Crystal; Symmetry; Case; lab value; Functional; Remark; Result
cubic Cs2NaFeCl6; -; +0.75% shear, axes [001] and [110]; Cs2NaFeCl6 (Fm-3m): optical gap = 2.48 eV (at 90 K, by optical absorption, on a single crystal); r2SCAN; -; computed E_g 1.66 eV
TaNO; I41md; +1.5% biaxial strain in the (001) plane; -; r2SCAN; -; "lowest zone-centre optic mode frequency (negative when imaginary) 83.65 cm^-1; direction-averaged optical dielectric constant 6.766; orientationally averaged refractive index in the long-wavelength limit 2.601"
MgHg4Se2Te3; I-4m2; -; -; HSE06; -; "computed smallest valence-to-conduction band gap at the same k-point 0.395 eV; harmonic mean of the directional hole effective masses 0.110 m_0"
GaAl3BSb5; R3m; -; -; PBEsol; -; lowest zone-centre optic mode frequency (negative when imaginary) 34.74 cm^-1
trigonal Al2TaC3; P-3m1; -; -; r2SCAN; -; DOS within ~0.2 eV of E_F 0.281 states/eV per atom
CuNiP; F-43m; -; -; WC; -; "DOS within ~0.2 eV of E_F 0.561 states/eV per atom; mean Fermi speed 6.583 10⁵ m/s"
Pd2AgSn; Fm-3m; -; -; LAK; -; heat of formation -0.31 eV atom⁻¹
TiCu2Ir; Fm-3m; -; -; LDA; -; cell volume per atom 12.7 Å^3/atom
Hf2Zr2C; P4/mmm; -; -; PBEsol; -; lowest zone-centre optic mode frequency (negative when imaginary) 96.52 cm^-1
coloradoite (HgTe); -; (110) in-plane biaxial strain of +1.5%, no out-of-plane cell relaxation; unstrained HgTe (F-43m): band gap = 0 eV (a semimetal, at an unstated temperature); r²SCAN+D3(BJ)+SOC; doubtful: so small a gap may close between the k-points; computed E_g 0.02 eV
tetragonal Sr3CaS4; P4/mmm; -; -; MACE-MPA-0+D3(BJ) (machine-learned potential); -; heat of formation -2.30 eV atom⁻¹
Mg2C3; Pnnm; -3.6% biaxial strain in the (001) plane; -; PET-OMat-S (machine-learned potential); -; "total energy per atom referenced to zero strain 19.58 meV/atom; half-trace of the in-plane stress tensor (compression negative) -6.830 GPa"